compound, space group, case, method, V/N [Å^3/atom], observed
NiCu3, R-3m, +0.5% biaxial strain in the (0001) plane, CHGNet 0.3.0 (machine-learned potential), 11.6, -
trigonal SnSi3C2Ge2, P3m1, +2% equibiaxial strain in (0001), PET-MAD-S 1.6 (machine-learned potential), 17.4, -
MgZnO2, R-3m, -1% uniaxial strain along [0001], DFT-r2SCAN, 9.5, -
W3CrN4, C2/m, at 10 GPa, SevenNet-l3i5 (machine-learned potential), 9.5, -
AuScI4, C2/m, at 3 GPa, PET-MAD-S 1.6+D3(BJ) (machine-learned potential), 30.4, -
monoclinic Pd3IrGeSi3, Pm, -, DFT-PBEsol, 14.8, -
hexagonal rubidium cadmium bromide (RbCdBr3), P63mc, -, DFT (LDA), 30.9, -
Mg6S5Se, P3m1, -, PET-MAD-S 1.6 (machine-learned potential), 23.3, -
monoclinic TaWCN, Pm, +4.5% equibiaxial strain in (001), DFT-PBEsol, 11.3, -
cubic perovskite MgCsF3, -, -, DFT-PBEsol, 14.6, -
Lu2AsPO8, I-4m2, -, SevenNet-0+D3(BJ) (machine-learned potential), 12.0, -
orthorhombic intermetallic AgCuAu2Sn2, Cmcm, +2.4% equibiaxial strain in (001), DFT-PBEsol, 19.3, -
Ba2SrTi3O9, Cmmm, -1.2% uniaxial strain along [100], DFT-r2SCAN, 12.4, -
orthorhombic barium calcium hafnium oxide (Ba2CaHf3O9), Amm2, -, DFT-PBE, 14.5, -
hcp Pt, -, -, PET-OMat-S (machine-learned potential), 15.7, Pt (Fm-3m): volume = 15.08 Å³/atom (diffraction)
monoclinic ordered Sn0.75Ge0.25O2, C2/m, under uniaxial strain of -1.5% in the [100] direction, DFT-PBE, 11.8, -
rhombohedral ordered GeS0.5Se0.5, R-3m, -, DFT-PBEsol, 20.2, -
hexagonal gallium arsenide (GaAs), P63/mmc, -, DFT-PBE, 19.9, GaAs (F-43m): volume = 22.59 Å³/atom (diffraction)
tetragonal ordered Zr0.5Hf0.5N, P4/mmm, -, MS2, 11.7, -
Ge2ZrTiO6, Amm2, -, DFT-PBE, 13.7, -
tetragonal cobalt nickel silicide (Co3NiSi8), I4/mmm, +0.75% equibiaxial strain in (001), DFT-PBEsol, 12.7, -
monoclinic cobalt ruthenium silicide (CoRu3Si4), Pm, -, DFT-PBE, 13.2, -
CuPt-ordered Ga0.5In0.5Sb, -, -, PBE+D3, 32.9, -
ZrTiSiGe, Pmmm, +1% uniaxial strain along [001], DFT-r2SCAN, 17.2, -
hexagonal intermetallic LiBaBi, P-6m2, -, MS2, 33.2, -
Cs3LuH3Br3, R3m, at 1 GPa, PET-OMat-S (machine-learned potential), 31.6, -
orthorhombic tantalum molybdenum arsenide (TaMo3As4), Pmm2, -, SevenNet-l3i5 (machine-learned potential), 16.7, -
Hf2ZrGeO8, Pmm2, -, DFT (LDA), 10.4, -
2H-MoTe2, P63/mmc, +2.4% uniaxial strain along [1-100], vdW-DF-cx, 25.5, unstrained MoTe2 (P63/mmc): volume = 24.96 Å³/atom (diffraction)
trigonal rubidium gallium vanadium fluoride (Rb4GaVF12), P-3m1, -, r²SCAN+D3(BJ), 16.0, -
hexagonal HgCaOS, P63mc, +0.8% equibiaxial strain in (0001), DFT (LDA), 19.1, -
KLiNb2S6, R32, -, MACE-MPA-0 (machine-learned potential), 21.6, -